intermetallic TaVRu2 (space group P4/mmm), biaxially strained by -1.5% in the (001) plane by DFT-LDA => density of states within about 0.2 eV of the Fermi level 0.890 states/eV per atom, mean Fermi velocity 3.813 10⁵ m/s
Ru3Co2Al5 (space group P2/m) by DFT (PBE) => density of states within about 0.2 eV of the Fermi level 0.642 states/eV per atom
WMoO6 (space group C2/m) by r2SCAN meta-GGA => mean electron mass 0.27 m_e
NaSmNi4Si2 (sodium samarium nickel silicide) (space group P-6m2) by PET-OMat-S (machine-learned potential) => lowest optical phonon at the zone centre (negative if imaginary) 54.03 cm⁻¹
ordered Pb3Mg0.5Zn0.5Se4 (space group P2/m) by GFN1-xTB (tight binding) => lowest optical phonon at the zone centre (negative if imaginary) -39.81 cm⁻¹
Al6N5Sb (space group Cm) by WC => calculated band gap 0.0 eV
L12 MnPt3 by r2SCAN+rVV10 => volume 15 Å³/atom; vs experiment: volume = 14.83 Å³/atom (diffraction)
SnBiSbSe4, 2D sheet by HSE06 hybrid DFT (remark: doubtful) => electron affinity 4.9 eV
Ta3AlC2 (tantalum aluminum carbide) (space group P6_3/mmc), biaxially strained by +2.4% in the (0001) plane by r2SCAN meta-GGA => volume 14 Å³/atom; vs experiment: unstrained Ta3AlC2 (P63/mmc): volume = 13.32 Å³/atom (293 K, diffraction)
Pt7NiGe2Si6 (space group Pm) by DFT-LDA => density of states within about 0.4 eV of the Fermi level 0.264 states/eV per atom
intermetallic Nb2MnFe (space group P4/mmm) by DFT (PBE) => net moment 0.2 μB/atom
AuMnSi (space group F-43m) by r2SCAN meta-GGA => net moment 1.4 μB/atom
PbAs2S4 (space group Pnma), at a pressure of 3 GPa by DFT (PBE) => longest distance from As to its first shell of neighbours 2.649 Å, change in volume -9.796 %
Cu2InGaO4 (space group P-3m1), at 3 GPa by PW91 => calculated smallest direct gap 1.147 eV
ScZnAlO4 (scandium zinc aluminum oxide) (space group R3m), biaxially strained by -3% in the (0001) plane by DFT (PBEsol) (remark: without LO-TO splitting) => top optical phonon 713 cm-1
Ti2GeO6 (space group C222) by SevenNet-l3i5 (machine-learned potential) (remark: without LO-TO splitting) => top optical phonon 970 cm-1
Hf3SiO8 (space group Pmm2) by DFT (PBEsol) => density 9.058 g/cm³, mean distance to the nearest neighbour 1.897 Å, lattice constant a 3.400 Å, lattice constant b 7.042 Å, lattice constant c 5.295 Å, mean distance from the Si site to its 4 nearest neighbours 1.777 Å
ordered In0.25Ga0.25Al0.5N (space group Cm) by PET-OMat-S (machine-learned potential) => volume 12 Å³/atom
Li2O (dilithium oxide) (space group Fm-3m), biaxially strained by +1.6% in the (111) plane by DFT (PBEsol) => lowest optical phonon at the zone centre (negative if imaginary) 418.5 cm⁻¹, mean electronic relative permittivity 2.963; vs experiment: unstrained Li2O (Fm-3m): electronic permittivity = 2.68 (infrared reflectivity)
alarsite (aluminum orthoarsenate), (0001)-plane biaxial strain: +4.5%, cell clamped out of plane by PBE0@PBE => calculated band gap 6.6 eV
InF3 (space group Pm-3m) by DFT (PBEsol) => mean electron mass 0.40 m_e
BaYAgCuO5 (space group P4mm), biaxially strained by +0.5% in the (001) plane by DFT (PBE) (remark: doubtful) => density of states within about 0.2 eV of the Fermi level 0.432 states/eV per atom
AlTaO4 (aluminum orthotantalate) (space group Cmc2_1) by DFT (PBEsol) => density 6.351 g/cm³, mean distance to the nearest neighbour 1.838 Å, lattice constant a 3.618 Å, lattice constant b 15.93 Å, lattice constant c 4.933 Å, mean distance from the Al site to its 7 nearest neighbours 2.215 Å; vs experiment: AlTaO4 (alumotantite, Pbcn): density = 7.47 g/cm³
ordered ZrSnS0.5Se3.5, 2D sheet, uniaxial strain of +2.4% in the sheet plane, transverse to the shortest primitive vector, no Poisson relaxation by DFT (PBEsol) => density of states within about 0.2 eV of the Fermi level 0.188 states/eV per atom, energy relative to the unstrained cell 3.541 meV/atom, uniaxial stress, positive in tension 1.217 N/m